[WC] LaPd2As2 (I4/mmm), (100) surface, 8.7 Å film (remark: doubtful: it includes the strain energy of another functional's geometry): surface formation energy = 1.26 J/m^2
[DFT (PBEsol)] C5Si7 (P3m1), H_{C} (site 5 of 5), 5% H doping: average nearest-neighbor distance at the doped site = 1.124 Å
[r2SCAN meta-GGA] K3SbSe4 (R3c), S substituting for Se (4-fold site), 1 in 16: theoretical E_gap (HOMO-LUMO) = 1.782 eV
[DFT-LDA] CuPt-ordered GaP0.5As0.5(11-20) slab (R3m), 8.0-Å-thick slab (remark: doubtful: it includes the strain energy of another functional's geometry): surface formation energy = 0.90 J/m^2
[DFT (PBE)] ordered In0.2Ga0.8P(100) slab (Imm2), 5.9-Å-thick slab: electron affinity = 4.78 eV
[revPBE] ZrC, film with its surfaces parallel to the (001) planes, thickness ≈ 9 Å, V substituted for the outermost Zr: workfunction = 4.34 eV
[RPBE] Sc2AlN3, (10-10) film, about 8 Å thick ({211} on the underlying cubic axes), with Lu for the outermost Sc: electron affinity = 2.74 eV
[DFT (PBEsol)] B11 ZrAg(100) slab (P4/nmm), 5.2-Å-thick slab: workfunction = 3.63 eV
[optB88-vdW] ZrTiVN3 (P3m1), neutral Zr-on-V antisite, 24-atom cell, from the pure elements (remark: doubtful: it includes the strain energy of another functional's geometry): E_form = -1.20 eV
[DFT-LDA] LiFeAs, film with its surfaces parallel to the (100) planes, thickness ≈ 8 Å, Ag substituted for the outermost Li: workfunction = 4.80 eV
[revPBE] VWN2 (Pmm2), Nb_{V}, 1 of 8 replaced (remark: doubtful: it includes the strain energy of another functional's geometry): ΔE_sub = 0.52 eV
[DFT-LDA] HfZr5N6 (P-6m2): formation energy per atom = -2.15 eV/atom
[r2SCAN meta-GGA] ZrGeO4(010) slab (Cmmm), 6.7-Å-thick slab: electron affinity = 5.38 eV
[DFT (PBE)] SnSSe (C2), Ti substituting for Sn (next to 2 S and 4 Se), 1 in 8: theoretical max. energy gap near E_F = 0.338 eV, theoretical E_gap (HOMO-LUMO) = 0.338 eV [lab value: SnSSe (alloy, P-3m1): band gap 1.59 eV (nanostructure, diffuse reflectance)]
[optB88-vdW] NbW3Se8 (P-6m2), As substituting for Se (site 2 of 4), 1 in 24 (remark: doubtful: it includes the strain energy of another functional's geometry): ΔE_sub = 1.48 eV
[MACE-MPA-0 (machine-learned potential)] ordered YSc2Al0.5In0.5N4 (P-1): VRH shear modulus G = 117.3 GPa, aggregate Young's modulus Y (VRH) = 288.1 GPa, max. Γ phonon freq. (computed cell) = 615.2 cm^-1, ΔH_mix relative to YSc2InN4 (C2/m) and YSc2AlN4 (C2/m) = 7.126 meV per atom, Poisson's ratio (Voigt–Reuss–Hill average) = 0.228, longitudinal sound speed in the polycrystalline material = 7.984 km/s
[DFT (PBE)] tetragonal BaFe2As2(100) slab, 11.7-Å-thick slab (remark: doubtful): workfunction = 3.73 eV [lab value: BaFe2As2 (122-type iron arsenide, I4/mmm): work function 1.8 eV ((001) face, photoemission spectroscopy)]
[HSE06@PBE] Ge2N2O(010) slab (Cmc21), 8.8-Å-thick slab: theoretical E_g^dir = 2.880 eV
[DFT (PBE)] NaFeAs, film with its surfaces parallel to the (100) planes, approximately 14 Å thick, indexed in the unit cell of the ordered structure (remark: doubtful): theoretical energy gap = 0.00 eV
[PET-OMAD-S (machine-learned potential)] LuScPt2Bi2 (R3m): wavenumber of the lowest-lying optical phonon at the Brillouin zone centre (negative if imaginary) = 57.74 cm^-1
[r2SCAN meta-GGA] ordered Hf0.25Ti0.75O2 (P2): unit cell dimension a = 4.640 Å, cell parameter along the b axis = 5.566 Å, c-axis length = 4.981 Å
[DFT (PBEsol)] HAlO2 (Pmn21), H_{i}×, supercell of 32 atoms: greatest distance moved by any host atom = 0.113 Å
[MACE-MPA-0+D3(BJ) (machine-learned potential)] YSc2N3 (P2/m), S substituting for N (site 4 of 4), 1 in 12: ΔE_sub = -0.04 eV
[PET-OMAD-S (machine-learned potential)] AsP3 (Cm) (remark: doubtful: it includes the strain energy of another functional's geometry): mixing enthalpy (reference states: P and As, both in space group Cmce) = 25.75 meV per atom
[WC] TaWSe4 (C2/m), two-dimensional crystal, 1 layer thick: workfunction = 5.46 eV
[DFT-LDA] Ga3P2As(100) slab (I-4m2), 7.7-Å-thick slab: electron affinity = 4.39 eV
[DFT (PBEsol)] BaSnS2 (P21/c): shortest interatomic distance = 2.539 Å
[DFT (PBEsol)] Ba2PbTiO6 (P4mm), Va_{O}× (6-fold site), 40-atom simulation cell, with respect to the elemental phases (remark: doubtful: it includes the strain energy of another functional's geometry): E_form = 2.05 eV
[DFT (PBEsol)] VPtSi(110) slab (F-43m), 4.1-Å-thick slab: maximum site-projected spin moment = 0.984 μB
[DFT (PBE)] PbFI, Bi_{Pb} in a sheet, biaxially strained in plane by +1.5%, doped at 1 in 8: ΔE_sub = 1.59 eV
[r2SCAN meta-GGA] rock salt EuO(110) slab, 8.8-Å-thick slab (remark: doubtful): D(E) averaged from about 0.2 eV below to about 0.2 eV above E_F = 0.619 states/eV per atom, spin polarization ratio near the Fermi energy = 99.19 %
[PBE+D3(BJ)] ordered Hf0.5Zr0.5S1.5Se0.5 (P3m1), P_{S} (site 1 of 3), 1 of 12 replaced: unit cell dimension a = 3.638 Å, c-axis length = 11.45 Å, average distance from the dopant site to its 3 nearest neighbors = 2.572 Å, atomic volume change ΔΩ/Ω_0 = -1.924 %